Computed values

Crystal & Space group & Case & Functional & Remark & Theoretical Eg [eV] & lab value \\
\hline
Pd₄CuAuSn₄ & No. 12 & - & HSE06 & - & 0.00 & - \\
cubic ZnTe & - & - & HSE06 & - & 2.25 & band gap = 2.25 eV (sphalerite, at Γ) \\
MoBr6 & R-3 & at 8 GPa & HSE06 & - & 0.19 & - \\
ordered In₀.₅Ga₀.₂₅Al₀.₂₅As₀.₂₅Sb₀.₇₅ & No. 8 & - & HSE06 & - & 0.67 & - \\
Cu₇Te & No. 225 & lattice fixed to that of Pd₇Te & HSE06 & - & 0.00 & - \\
Sc2InAlN4 & Cmmm & - & WC & - & 0.88 & - \\
Ga2TaAsO8 & Cmmm & - & HSE06 & - & 2.90 & - \\
NiP₂ & No. 58 & - & mBEEF & - & 0.00 & NiP2 (monoclinic, C2/c): band gap = 0.5 eV (polycrystal, thermal gap, extrapolated to 0 K, resistivity versus temperature) \\
YCuS2 & P-421m & - & CAM-B3LYP+SOC & - & 5.14 & - \\
Ag2ZnSiO4 & Pc & -0.5% uniaxial strain along [001] & HSE06 & - & 2.23 & - \\
ordered TiPtGe₀.₅Si₀.₅ & No. 115 & biaxial ε∥ = +1.2%, (001) plane & HSE06 & - & 1.57 & - \\
CuAl2-type Ta₂Ni & - & - & MS-PBEl & - & 0.00 & band gap = 0 eV (C16, a metal, no gap) \\
Na3MoO3F3 & R3 & -4.5% biaxial strain in the (0001) plane, other dimensions held & r2SCAN0 & - & 6.73 & - \\
WNi₃ & No. 223 & - & MS2 & - & 0.00 & - \\
ordered In₁.₅Al₀.₅SbTe₃ & No. 12 & - & HSE06 & - & 0.00 & - \\
HfZr₂PbO₈ & No. 121 & pressurized to 7.5 GPa & mTASK & - & 3.30 & - \\
ordered In₀.₅Ga₀.₂₅Al₀.₂₅P & No. 8 & biaxial ε∥ = -3.6%, (100) plane & r2SCAN+D4 & - & 1.22 & unstrained In0.5Ga0.25Al0.25P (alloy, F-43m): band gap = 2.25 eV (disordered alloy, at direct-indirect crossover composition) \\
SrGeNb₂O₈ & No. 12 & - & HSE12s & - & 5.99 & - \\
D019 WCo₃ & - & uniaxial strain ∥ [0001]: -3% & r²SCAN & - & 0.00 & - \\
phi-AgIn2 & I4/mcm & - & HSE06 & - & 0.00 & band gap = 0 eV (C16, a metal, no gap) \\
Ag₂Zn₃Al₃ & No. 155 & - & r2SCAN+SOC & - & 0.00 & - \\
ordered Ba₀.₂₅Ca₀.₇₅ZnGe & No. 12 & uniaxial strain ∥ [001]: -1.6% & r²SCAN & - & 0.00 & - \\
Ag₂HgSnS₄ & No. 121 & uniaxial strain ∥ [001]: +0.5% & HSE06 & - & 1.02 & unstrained Ag2HgSnS4 (orthorhombic): band gap = 1.45 eV (77 K) \\
BaSnO₂ & No. 59 & - & HSE06 & - & 2.16 & - \\
Sr3PbTe4 & Pmmm & - & r2SCAN0 & - & 3.20 & - \\
HgCd5S3Se3 & P3m1 & - & SCAN & - & 0.57 & - \\
Sr₃GeO & No. 74 & - & r2SCAN+D3(BJ) & - & 0.42 & - \\
Au₂AgIn & No. 139 & - & AM05 & - & 0.00 & - \\
Ca₂ThS₄ & No. 65 & uniaxial strain ∥ [001]: -4.5% & WC & - & 2.19 & - \\
Li₂CdSnS₄ & No. 121 & biaxial ε∥ = +3%, (001) plane & HSE06 & - & 2.73 & unstrained Li2CdSnS4 (Pmn21): band gap = 3.26 eV (powder, diffuse reflectance) \\
WSi₃C₄ & No. 38 & - & r²SCAN & - & 0.00 & - \\
Mn2OsC6As6 & P-31m & - & HISS & doubtful & 0.28 & - \\